| compound | symmetry | case | theory | volume [Å³/atom] | observed |
|---|---|---|---|---|---|
| MnP-type PtGe | Pnma | +1.5% biaxial strain in the (100) plane | HSE12s+SOC | 16.4 | unstrained PtGe (Pnma): volume 16.14 Å³/atom (diffraction) |
| Al3AsSb2 | No. 119 | +3% [001] uniaxial strain | PBEsol | 27.4 | - |
| Sr2Zn4GaSnGe2 | No. 38 | - | OFR2 | 20.7 | - |
| TaW3V4Ge4 | No. 107 | - | r2SCAN | 14.6 | - |
| ordered HgSe0.25Te0.75 | No. 121 | - | r2SCAN | 33.9 | - |
| Ga2SiSe | No. 122 | ε_biax = -1% in the (100) plane | r2SCAN | 22.9 | - |
| HgP2 | No. 33 | - | HISS | 22.6 | - |
| 15R-SiC | - | P = 5 GPa | PBEsol | 10.1 | SiC (P3m1) at ambient pressure: volume 10.34 Å³/atom (diffraction) |